| Formula | Space group | Case | Method | Remark | Result | lab value |
|---|---|---|---|---|---|---|
| TiRu2Al | P4/mmm | (110) surface, 4.3 Å film | r2SCAN meta-GGA | doubtful | near-Fermi-level density of states (DOS, window half-width ≈ 0.2 eV) 1.083 states/eV per atom | - |
| Li2F | P-3m1 | (11-20) surface, 4.3 Å film | RPBE | - | near-Fermi-level density of states (DOS, window half-width ≈ 0.2 eV) 0.246 states/eV per atom | - |
| α-Ta | - | (110) surface, thickness t = 11.7 Å | DFT (PBE) | - | near-Fermi-level density of states (DOS, window half-width ≈ 0.2 eV) 1.360 states/eV per atom | - |
| NbC | F-43m, No. 216 | (110) surface, thickness t = 6.8 Å | DFT (PBEsol) | - | near-Fermi-level density of states (DOS, window half-width ≈ 0.2 eV) 0.331 states/eV per atom | - |
| C49 TiSi2 | - | (001) surface, thickness t = 5.3 Å | revPBE | - | near-Fermi-level density of states (DOS, window half-width ≈ 0.2 eV) 0.484 states/eV per atom | - |
| 1T-TiSe2 | P-3m1 | - | optB88-vdW | - | near-Fermi-level density of states (DOS, window half-width ≈ 0.2 eV) 0.275 states/eV per atom; mean carrier speed at the Fermi energy 3.421 10⁵ m/s | - |
| CoPd | P-6m2 | - | PBE+rVV10L | - | near-Fermi-level density of states (DOS, window half-width ≈ 0.2 eV) 1.023 states/eV per atom; mean carrier speed at the Fermi energy 3.332 10⁵ m/s; spin polarization near the Fermi level -74.16 %; maximum spin magnetic moment on a single atom 1.936 μB | CoPd (alloy, Fm-3m): ordered moment 2 μB (for Co, neutron diffuse scattering) |
| 1T-PtSe2 | P-3m1, No. 164 | two-dimensional structure, 5-layer slab | DFT (PBE) | - | near-Fermi-level density of states (DOS, window half-width ≈ 0.2 eV) 0.208 states/eV per atom | - |